formula, space group, case, method, remark, result, experimental value
Ag₂HgGeSe₄, I-42m, -, r²SCAN+rVV10, -, volume 26 Å³/atom, -
MnFe₃Co₄, Im-3m, -, r2SCAN meta-GGA, -, enthalpy of formation -0.2 eV per atom, -
NH4PbCl3, Pnma, -, r²SCAN+rVV10, -, calculated density 3.72 g cm⁻³; formation energy with respect to competing phases 22 meV atom⁻¹; cohesive energy 3.29 eV per atom, -
Zr5Al3, I4/mcm, -, r2SCAN meta-GGA, -, mean formation energy of a set of vacancies 2.32 eV, -
(0001)-oriented WNiP₈ surface, P-31c, -, r2SCAN meta-GGA, "on (0001), S next to Ni, H to P", r²SCAN barrier height ΔE‡ for dissociating adsorbed H₂S 0.28 eV; final-state energy for H₂S dissociation onto adjacent sites (r2SCAN) -1.13 eV; DFT-r2SCAN transition-state energy for bond cleavage in H₂S -0.69 eV, -
MgZr₂Cu, P4mm, -, r2SCAN meta-GGA, -, calculated density 5.63 g cm⁻³; formation energy with respect to competing phases 33 meV atom⁻¹; cohesive energy 4.32 eV per atom; Fermi-level density of states 0.48 per eV per atom, -
Ag₂HgO₂, P4₃2₁2, -, r2SCAN meta-GGA, -, volume 16 Å³/atom, volume 16.05 Å³/atom (diffraction)
Ta₃W, Immm, Nᵢ, revTPSS, -, binding energy of an extra nitrogen atom to the host lattice 2.10 eV; excess volume of the cell with one added N atom over the pristine cell 6.7 Å³; net spin moment change of the simulation cell after inserting one nitrogen atom 0.00 μB, -
La2Zn2O5, Pnma, (141) surface, r2SCAN meta-GGA, -, E_surf 1.1 J/m², -
TiPdSi, Pnma, -, r2SCAN meta-GGA, -, enthalpy of formation -0.9 eV per atom, -
Zr₄MoNi, F-43m, -, r2SCAN meta-GGA, -, compression modulus 126 GPa, -
Sc₅HfN₅, C2/m, -, r2SCAN meta-GGA, -, shear elastic modulus 146 GPa; E 350 GPa, -
SnV₃O₉, Cc, -, r²SCAN+U, the magnetic order is undecided, largest atom-resolved magnetic moment 0.56 μB; net magnetization 0.06 T; energy by which FM order is favored over the best competing order 1 meV per magnetic atom, -
BaIr₂, P6/mmm, -, r2SCAN meta-GGA, -, net magnetization 0.00 T; unsigned degree of spin polarisation at EF 0.00 %, -
strontium pyrophosphate, P-1, -, "HSE06, of the electrons alone, at long wavelengths", -, n 1.608; birefringence 0.021, -
Sr17Cu18AuP18, C2, -, r2SCAN meta-GGA, -, calculated density 5.05 g cm⁻³; formation energy with respect to competing phases 19 meV atom⁻¹; cohesive energy 3.95 eV per atom; Fermi-level density of states 0.09 per eV per atom, -